Simulation summary

formula & space group & system & lab value & method & remark & result \\
\hline
Cs$_2$PoI$_6$ & I4/m, tetragonal & - & - & DFT (PBEsol) & without LO-TO splitting & highest phonon wavenumber at q = 0 (without LO–TO splitting) 140 cm-1 \\
VHfCN & I$\bar{4}$m2, tetragonal & - & - & MACE-MPA-0 (machine-learned potential) & - & lowest optical-branch frequency at the BZ center (negative for an imaginary mode) -51.11 cm-1 \\
BaCaCO3F2 & P63/mmc & - & - & DFT (PBEsol) & - & incompressibility 62 GPa \\
Cr$_8$N & Fm$\bar{3}$m, cubic & - & - & MACE-MPA-0 (machine-learned potential) & - & volume 11.4 Å3/atom \\
CdAlSbSe & R3m, rhombohedral & - & - & PBEsol on HSE06 bands + spin-orbit coupling & - & 300 K ab-plane hole mobility μ$_h$ 375.6 cm²/(V s); hole mobility along the c axis at 300 K 62.03 cm²/(V s); 300 K average hole mobility in the plane of the applied strain 375.6 cm²/(V s); out-of-plane hole mobility at 300 K (normal to the strain plane) 62.03 cm²/(V s) \\
AuCd & P4/mmm, tetragonal & - & - & AM05 & - & near-Fermi-level density of states (DOS, window half-width ≈ 0.2 eV) 0.247 states/eV per atom; avg. Fermi velocity v$_F$ 15.25 10⁵ m/s; direction-averaged Drude plasma frequency 9.055 eV; ab-plane unscreened plasma frequency 9.052 eV; bare c-axis plasma frequency ω$_p$,c 9.061 eV; (ρλ)_avg over directions 9.115 10⁻¹⁶ Ω m² \\
TlYTe2 & R3m & - & - & DFT (PBEsol) & doubtful: the gap is so narrow that the bands may be inverted & directional harmonic mean hole mass ⟨1/m$_h$*⟩⁻¹ 0.209 m_0 \\
KrCl$_2$ & P4$_2$/mnm, tetragonal & - & - & vdW-DF3-opt2 & without LO-TO splitting & highest phonon wavenumber at q = 0 (without LO–TO splitting) 500 cm-1 \\
CaNi$_4$SiP$_2$ & P4/mmm, tetragonal & - & - & PET-OMat-S (machine-learned potential) & - & lowest optical-branch frequency at the BZ center (negative for an imaginary mode) 124.6 cm-1 \\
Ba$_3$In$_2$As$_3$P & C2, monoclinic & - & - & PET-OMat-S (machine-learned potential) & - & lowest optical-branch frequency at the BZ center (negative for an imaginary mode) 38.23 cm-1 \\
ZrZn$_2$Ga & I4/mmm, tetragonal & - & - & r2SCAN meta-GGA & - & product of resistivity and electron mean free path in the ab plane 11.31 10⁻¹⁶ Ω m²; (ρλ)_c 8.108 10⁻¹⁶ Ω m² \\
V$_5$Al & Cmmm, orthorhombic & pressure: 15 GPa & - & HSE06 hybrid DFT & - & volume 12.5 Å3/atom \\
NaSr$_2$AcTe$_4$ & P2/m, monoclinic & - & - & DFT (PBEsol) & - & incompressibility 34 GPa \\
RuIn$_3$ & P4$_2$/mnm, tetragonal & (110) plane strained biaxially by +1% & - & HSE03 & - & calculated energy band gap 0.44 eV \\
SrAuCuSi$_2$ & I$\bar{4}$m2, tetragonal & under uniaxial strain of -0.8% in the [001] direction & - & r2SCAN meta-GGA & - & lowest optical-branch frequency at the BZ center (negative for an imaginary mode) 69.09 cm-1 \\
Ca2Sb2O7 & C2/m & - & Ca2Sb2O7 (Fd-3m): volume 12.27 Å³/atom (diffraction) & SevenNet-0 (machine-learned potential) & - & volume 16.8 Å3/atom \\